Calculated properties

[SG4] CdCaOTe in P6₃mc: cell volume per atom = 23 A^3/atom
[PET-OMat-S (machine-learned potential)] KNaMg2As2 in P4mm: cell volume per atom = 26 A^3/atom
[PBEsol] SnCsTe₂S in P1: computed energy band gap = 0.7 eV
[PET-OMAD-S (machine-learned potential)] Ge₃Sn₃S₂Se₄ in P-3m1 (remark: without LO-TO splitting): highest optical phonon frequency at Γ = 223 cm^-1
[PBEsol+DMFT] cubic VN: max. long-lived d moment (PM state) = 0.338 Bohr magnetons, largest instantaneous d-shell magnetic moment = 1.760 Bohr magnetons, quasiparticle mass enhancement = 1.497
[HSE06] GaAgBr₄ in C2: computed energy band gap = 4.2 eV
[r²SCAN] IrLiSe₂ in P-3m1: average lattice thermal conductivity at 300 K = 10.05 W m-1 K-1, lattice thermal conductivity κ_⊥ (normal to c) at 300 K = 14.19 W m-1 K-1, c-axis phonon thermal conductivity κ_ph at T = 300 K = 1.785 W m-1 K-1, lattice thermal conductivity (κ_xx + κ_yy + κ_zz)/3 at 300 K with one isotope per element = 10.29 W m-1 K-1
[LDA] SrGeAs₂O₈ in C2/m: computed energy band gap = 2.8 eV
[PBEsol] CsKLi4AsP in Pmm2: Debye temperature from elastic wave velocities = 246.3 K
[WC] Ga₂Pd₂Lu in I4/mmm, at the lattice parameters of LuPd₂Si₂: N(E) within ~0.2 eV of E_F = 0.597 states/eV per atom
[r2SCAN+D4] TeP2O6F2 in P-3: m_h* (harmonic average over directions) = 2.845 mₑ
[PET-OMat-S (machine-learned potential)] Co₃CdO₄ in R-3m (remark: not the ground state): c44 = 57.31 GPa, ν (Hill average) = 0.328, longitudinal sound speed in the polycrystalline material = 5.761 km s⁻¹, S-wave velocity of the polycrystalline material = 2.916 km s⁻¹, Debye temperature from elastic wave velocities = 440.8 K
[HSE06] Sc₃Cd₃P₃SeS₂ in Cm: computed energy band gap = 2.8 eV
[r²SCAN] GaCu₄Sc in F-43m: E_f = -0.3 eV atom⁻¹
[PBEsol] GaAuTiSc in P4mm, at the lattice parameters of ScTiIrGa: basal-plane resistivity scaling figure of merit (ρ_0λ) = 9.768 10⁻¹⁶ Ω m², ρλ product along [001] = 17.23 10⁻¹⁶ Ω m²
[PBEsol] CoRhFeSi in F-43m: net spin moment = 1.2 Bohr magnetons per atom
[r2SCAN+D3(BJ)-ATM+SOC] Ti₆Zr₃CN₂ in C2/m: N(E) within ~0.4 eV of E_F = 0.649 states/eV per atom
[HSE06] ordered Mg₀.₅Zn₀.₅O in Cmmm, external pressure of 3 GPa: computed energy band gap = 3.8 eV [expt.: Mg0.5Zn0.5O (alloy, P63mc): band gap = 4.5 eV (film)]
[r²SCAN] Ga₂Zn₂MgO₆ in R3m: softest optical mode frequency at q = 0 (negative if unstable) = 59.14 cm^-1, ε_∞ (isotropic average) = 3.784, zero-frequency electronic refractive index (directional average) = 1.945, optical anisotropy Δn (n_e − n_o) = -0.020
[BEEF-vdW] PtSeTe in P-3m1, -2.25% uniaxial strain along [1-100], other dimensions held: N(E) within ~0.2 eV of E_F = 0.406 states/eV per atom, elastic strain energy = 5.247 meV per atom, axial stress under uniaxial loading (tensile positive) = -3.122 GPa
[r2SCAN+D3(BJ)] Sn3Pt2S8Se2 in P3m1, -0.5% uniaxial strain along [11-20]: elastic strain energy = 0.228 meV per atom, axial stress under uniaxial loading (tensile positive) = -0.666 GPa
[optB88-vdW] LaZr2Ir2 in I4/mmm, at 3 GPa: cell volume per atom = 22 A^3/atom
[PBEsol] AcCsF₄ in P4/mmm, uniaxial [001] strain of +3% (remark: without LO-TO splitting): highest optical phonon frequency at Γ = 341 cm^-1
[LDA] TlSnGaF6 in P3: cell volume per atom = 14 A^3/atom